First-principles data

Formula; Symmetry; Case; Method; Remark; Result; experiment
Cu2MnSiS3Se; Cm; on the lattice of Cu2CdSiS3Se; r²SCAN; -; "G_Hill 29.96 GPa; E_Hill 77.94 GPa; largest atomic spin magnetic moment 4.386 Bohr magnetons; νH 0.300; isotropic aggregate VP 5.110 km/s; speed of sound (shear waves, polycrystal) 2.729 km/s"; -
Mg2PdCu3; R-3m; -; EAM (force field); -; "G_Hill 35.81 GPa; E_Hill 96.51 GPa; elastic modulus C11 150.2 GPa; elastic modulus C12 79.22 GPa; elastic modulus C13 81.29 GPa; elastic modulus C33 167.8 GPa"; -
SrCaZr3O8; Cm; -; GGA-PBEsol; -; "G_Hill 49.18 GPa; E_Hill 129.3 GPa; νH 0.314; isotropic aggregate VP 6.260 km/s; speed of sound (shear waves, polycrystal) 3.257 km/s"; -
trigonal Mg-Ni-Ag compound Mg₆Ni₂Ag; P3̄m1, No. 164; lattice fixed to that of Mg₆Ir₂Ag; MACE-MPA-0 (machine-learned potential); -; "G_Hill 20.18 GPa; E_Hill 54.68 GPa; elastic modulus C11 103.5 GPa; elastic modulus C12 54.85 GPa; elastic modulus C13 34.33 GPa; elastic modulus C33 111.5 GPa"; -
trigonal Ta₂TiSi₂C₅; P3m1, No. 156; P3m1 atomic arrangement with 30% mixed pairs; PET-OMAD-S (machine-learned potential); -; "G_Hill 77.22 GPa; E_Hill 204.7 GPa; elastic modulus C11 324.9 GPa; elastic modulus C12 115.7 GPa; elastic modulus C13 129.6 GPa; elastic modulus C33 364.0 GPa"; -
cubic Ti-Fe-Co-Ga compound TiFeCoGa; F4̄3m, No. 216; -; MACE-MPA-0 (machine-learned potential); -; "G_Hill 96.76 GPa; E_Hill 246.9 GPa; elastic modulus C11 263.2 GPa; elastic modulus C12 143.5 GPa; elastic modulus C44 133.5 GPa; νH 0.276"; -
tetragonal Nb-Co-Zn compound Nb₅CoZn₄; P4/mmm, No. 123; -; PET-OMat-S (machine-learned potential); -; "G_Hill 45.40 GPa; E_Hill 122.7 GPa; elastic modulus C11 194.5 GPa; elastic modulus C12 105.1 GPa; elastic modulus C13 122.2 GPa; elastic modulus C33 153.9 GPa"; -
tetragonal In₄Al₂Sb₃As₃; P4̄m2, No. 115; -; r²SCAN; -; "G_Hill 28.53 GPa; E_Hill 72.84 GPa; elastic modulus C11 98.48 GPa; elastic modulus C12 23.66 GPa; elastic modulus C13 41.13 GPa"; -
tetragonal Ba₄Sb₂S; I4/mmm, No. 139; -; PET-MAD-S 1.6 (machine-learned potential); -; "G_Hill 13.50 GPa; E_Hill 35.37 GPa; elastic modulus C11 82.24 GPa; elastic modulus C12 -1.10 GPa; elastic modulus C13 11.07 GPa; elastic modulus C33 72.31 GPa"; -
tetragonal Y-Ti-Zr-Cu compound YTiZr₆Cu₄; I4mm, No. 107; -; MACE-MPA-0 (machine-learned potential); -; "G_Hill 31.09 GPa; E_Hill 84.00 GPa; elastic modulus C11 133.7 GPa; elastic modulus C12 69.08 GPa; elastic modulus C13 81.30 GPa; elastic modulus C33 114.6 GPa"; -
orthorhombic Mg₂Zn₂S₃Se; Cmm2, No. 35; -; MACE-MPA-0 (machine-learned potential); -; "G_Hill 23.72 GPa; E_Hill 62.81 GPa; νH 0.324; isotropic aggregate VP 5.291 km/s; speed of sound (shear waves, polycrystal) 2.699 km/s; Debye temperature from elastic wave velocities 318.4 K"; -
fcc Pd; -; -; GFN1-xTB (tight binding); -; "G_Hill 8.46 GPa; E_Hill 24.92 GPa; elastic modulus C11 151.0 GPa; elastic modulus C12 148.4 GPa; elastic modulus C44 22.53 GPa; νH 0.472"; shear modulus 43 GPa (polycrystal, 298 K, coarse-grained, ultrasonic), Young's modulus 124 GPa (fcc), C11 222.13 GPa (single crystal, 293 K, ultrasonic), C12 176.04 GPa (fcc, single crystal, 300 K, adiabatic), C44 71.2 GPa (0 K, low-temperature limit), Poisson's ratio 0.375
hexagonal Mg-Cd-Cu-Al compound MgCdCu₃Al; P6₃mc, No. 186; -; PET-OMAD-S (machine-learned potential); -; "G_Hill 50.35 GPa; E_Hill 128.9 GPa; elastic modulus C11 171.1 GPa; elastic modulus C12 60.13 GPa; elastic modulus C13 58.08 GPa; elastic modulus C33 185.9 GPa"; -
MgBi2N; P63/mmc; -; SevenNet-0 (machine-learned potential); -; "G_Hill 17.93 GPa; E_Hill 48.81 GPa; elastic modulus C11 83.62 GPa; elastic modulus C12 49.39 GPa; elastic modulus C13 39.25 GPa; elastic modulus C33 103.2 GPa"; -
rhombohedral CdGeO₃; R3̄c, No. 167; -; MACE-MPA-0 (machine-learned potential); -; "G_Hill 78.91 GPa; E_Hill 206.1 GPa; νH 0.306; isotropic aggregate VP 6.267 km/s; speed of sound (shear waves, polycrystal) 3.312 km/s; Debye temperature from elastic wave velocities 499.3 K"; "CdGeO3 (garnet): longitudinal speed of sound 5.77 km/s (polycrystal, sample density 6.50 g/cm3); CdGeO3 (phase not stated): transverse speed of sound 2.44 km/s (polycrystal, complex structure, not garnet, bulk density 5.71 g/cm3)"
trigonal RbTlZn₂P₂ (rubidium thallium zinc phosphide); P3̄m1, No. 164; -; r²SCAN; -; "G_Hill 28.35 GPa; E_Hill 70.12 GPa; elastic modulus C11 117.8 GPa; elastic modulus C12 37.82 GPa; elastic modulus C13 15.86 GPa"; -
tetragonal Cs₂MoOCl₅; I4mm, No. 107; -; MACE-MPA-0 (machine-learned potential); -; "G_Hill 2.97 GPa; E_Hill 7.91 GPa; elastic modulus C11 7.71 GPa; elastic modulus C12 4.96 GPa; elastic modulus C13 9.32 GPa; elastic modulus C33 27.37 GPa"; -
CoCu7; Fm-3m; -; EAM (force field); not the ground state; "G_Hill 51.81 GPa; E_Hill 137.8 GPa; elastic modulus C11 170.0 GPa; elastic modulus C12 117.3 GPa; elastic modulus C44 81.23 GPa; νH 0.330"; -
cubic Co-Au compound Co₇Au; Fm3̄m, No. 225; lattice fixed to that of Co₇Cu; EAM (force field); -; "G_Hill 65.98 GPa; E_Hill 180.1 GPa; elastic modulus C11 262.8 GPa; elastic modulus C12 202.4 GPa; elastic modulus C44 110.6 GPa; νH 0.365"; -
monoclinic TaNb₃Pt₂Si₄ (tantalum niobium platinum silicide); Cm, No. 8; -; PET-OMat-S (machine-learned potential); -; "G_Hill 75.35 GPa; E_Hill 201.2 GPa; νH 0.335; isotropic aggregate VP 5.437 km/s; speed of sound (shear waves, polycrystal) 2.709 km/s; Debye temperature from elastic wave velocities 362.5 K"; -
tetragonal Pb-Sn compound Pb₅Sn₃; P4/mmm, No. 123; -; PET-OMat-S (machine-learned potential); -; "G_Hill 7.29 GPa; E_Hill 20.54 GPa; elastic modulus C11 46.27 GPa; elastic modulus C12 36.06 GPa; elastic modulus C13 30.12 GPa; elastic modulus C33 53.64 GPa"; -
tetragonal YTi₂N₃ (yttrium titanium nitride); I4/mmm, No. 139; -; PET-OMAD-S (machine-learned potential); -; "G_Hill 149.4 GPa; E_Hill 362.6 GPa; elastic modulus C11 401.3 GPa; elastic modulus C12 156.6 GPa; elastic modulus C13 81.52 GPa; elastic modulus C33 456.3 GPa"; -
trigonal ZnTiF₆ (zinc titanium fluoride); P3̄1c, No. 163; -; GGA-PBEsol; -; "G_Hill 30.08 GPa; E_Hill 67.40 GPa; elastic modulus C11 53.75 GPa; elastic modulus C12 5.41 GPa; elastic modulus C13 17.14 GPa"; -
PuPt2; Fd-3m; -; MACE-MPA-0 (machine-learned potential); -; "G_Hill 60.90 GPa; E_Hill 161.9 GPa; elastic modulus C11 220.6 GPa; elastic modulus C12 127.2 GPa; elastic modulus C44 72.75 GPa; νH 0.330"; -